First-principles data

With r2SCAN+rVV10, we obtain for cubic double perovskite Ba₂BiTaO₆ a formation enthalpy of -2.8 eV atom⁻¹.
Calculations on monoclinic Na₂RuRh₃B₄ (space group C2, monoclinic) with r2SCAN yield a formation enthalpy of -0.3 eV atom⁻¹.
With r2SCAN, we obtain for NaMn2SbSe (space group I41md) a formation enthalpy of -0.7 eV atom⁻¹.
Calculations on hexagonal Sc₂CuSi₃ (space group P6/mmm, hexagonal) with r2SCAN yield a formation enthalpy of -0.6 eV atom⁻¹.
Calculations on hexagonal Mn₂MoN₃ (space group P6₃/mmc, hexagonal) with r2SCAN yield a formation enthalpy of -0.6 eV atom⁻¹.
Calculations on rhombohedral KNa₂Au₃Te₃ (space group R3̄c, rhombohedral) with r2SCAN+rVV10 yield a formation enthalpy of -0.6 eV atom⁻¹.
With r2SCAN, we obtain for rhombohedral Cs₃InH₆ (space group R3̄m, rhombohedral) a formation enthalpy of -0.2 eV atom⁻¹.
With r2SCAN, we obtain for monoclinic CsCuSe₄ (space group P2₁, monoclinic) a formation enthalpy of -0.5 eV atom⁻¹.
With HSEsol, we obtain for trigonal BaMg₅Sb₄ (space group P3m1, trigonal) a formation enthalpy of -0.6 eV atom⁻¹.
Calculations on monoclinic VRe₅B₃ (space group C2, monoclinic) (spin-unpolarized) with r2SCAN yield a formation enthalpy of -0.4 eV atom⁻¹.
Calculations on rhombohedral GdBiI₆ (space group R3̄, rhombohedral) with r2SCAN+rVV10 yield a formation enthalpy of -1.0 eV atom⁻¹.
With r2SCAN, we obtain for hexagonal NbB₂ (space group P6₃/mmc, hexagonal) a formation enthalpy of -0.3 eV atom⁻¹. Experimentally, NbB2 (P6/mmm) has a formation enthalpy of -198 kJ/mol (298 K, calorimetry).
With r2SCAN+rVV10, we obtain for tetragonal ScTaPt₂Sn₂ (space group I4̄2d, tetragonal) a formation enthalpy of -0.9 eV atom⁻¹.
Calculations on LuBiTeO6 (space group P21212) with PBE yield a formation enthalpy of -1.8 eV atom⁻¹.
With r2SCAN+rVV10, we obtain for CsRb4Br5 (space group C2/m) a formation enthalpy of -1.9 eV atom⁻¹.
Calculations on ZrSnF6 (space group Fm-3m) with r2SCAN yield a formation enthalpy of -3.4 eV atom⁻¹.
With r2SCAN, we obtain for triclinic Ag₄P₂O₇ (space group P1, triclinic) a formation enthalpy of -1.4 eV atom⁻¹. Measurements on Ag4P2O7 (phase not stated) find a formation enthalpy of -453 kcal/mol (298 K).
Calculations on orthorhombic Y₂Pt₃Al₂ (space group Pbam, orthorhombic) with r2SCAN yield a formation enthalpy of -1.2 eV atom⁻¹.
Calculations on NbMnP (space group Pnma) with r2SCAN yield a formation enthalpy of -0.9 eV atom⁻¹.
Calculations on rhombohedral Li₂MnF₄ (space group R3m, rhombohedral) with PBE yield a formation enthalpy of -2.6 eV atom⁻¹.
With rev-vdW-DF2, we obtain for Cl2O4 (space group P21) a formation enthalpy of 0.1 eV atom⁻¹.
Calculations on Be2B2O5 (space group Aea2) with r2SCAN yield a formation enthalpy of -2.7 eV atom⁻¹.
Calculations on LaGdRh2Sn4 (space group Amm2) with r2SCAN yield a formation enthalpy of -0.8 eV atom⁻¹.
With r2SCAN, we obtain for KAlF4 (space group P2/c) a formation enthalpy of -3.6 eV atom⁻¹.
Calculations on tetragonal V₅ZnB₄ (space group P4/m, tetragonal) with PBE yield a formation enthalpy of -0.6 eV atom⁻¹.
Calculations on tetragonal Cs₂AgCl₄ (space group I4/mmm, tetragonal) with r2SCAN+rVV10 yield a formation enthalpy of -1.7 eV atom⁻¹.
Calculations on trigonal CaMg₂As₂ (space group P3̄m1, trigonal) with r2SCAN+rVV10 yield a formation enthalpy of -1.1 eV atom⁻¹.
With HSE06, we obtain for orthorhombic SrGeO₃ (space group Cmcm, orthorhombic) a formation enthalpy of -2.3 eV atom⁻¹.
With r2SCAN+U, we obtain for orthorhombic VTcF₇ (space group Cmmm, orthorhombic) a formation enthalpy of -2.7 eV atom⁻¹.
Calculations on Pd6Se (space group P4/mmm) with PBE yield a formation enthalpy of -0.1 eV atom⁻¹.
With r2SCAN, we obtain for cubic MoNi₆Al (space group Fm3̄m, cubic) a formation enthalpy of -0.2 eV atom⁻¹.
With r2SCAN, we obtain for monoclinic Ba₄CuO₅ (space group P2₁/m, monoclinic) a formation enthalpy of -2.4 eV atom⁻¹.